{"compound": "triclinic V2F5", "space_group": "P-1, #2", "method": "r2SCAN+U", "conduction band edge spin splitting [eV]": 2.17}
{"compound": "cubic Rb2AgYCl6", "space_group": "Fm-3m, #225", "method": "HSE06 hybrid DFT", "computed lowest direct bandgap [eV]": 5.61}
{"compound": "tetragonal KAlTe2", "space_group": "I4/mcm, #140", "method": "r2SCAN+rVV10", "compression modulus [GPa]": 24}
{"compound": "Gd3CSe2F", "space_group": "P63/mmc", "method": "DFT (PBE)", "V/N [Å³/atom]": 21}
{"compound": "Ti2Ni5Pt", "space_group": "I4/mmm", "method": "DFT (PBE)", "magnetic moment per atom [μB per atom]": 0.0}
{"compound": "monoclinic NaGdSiS4", "space_group": "P21, #4", "method": "HSE06 hybrid DFT", "enthalpy of formation [eV/atom]": -1.5}
{"compound": "tetragonal SrIrGeSb2", "space_group": "I4mm, #107", "method": "r2SCAN meta-GGA", "V/N [Å³/atom]": 24}
{"compound": "ferroelectric orthorhombic ZrO2", "method": "r2SCAN meta-GGA", "remark": "without LO-TO splitting", "highest-frequency Γ mode without LO–TO splitting [cm-1]": 724, "measured": "ZrO2 (monoclinic, P21/c): highest zone-centre phonon = 753 cm⁻¹ (powder, Raman spectroscopy)"}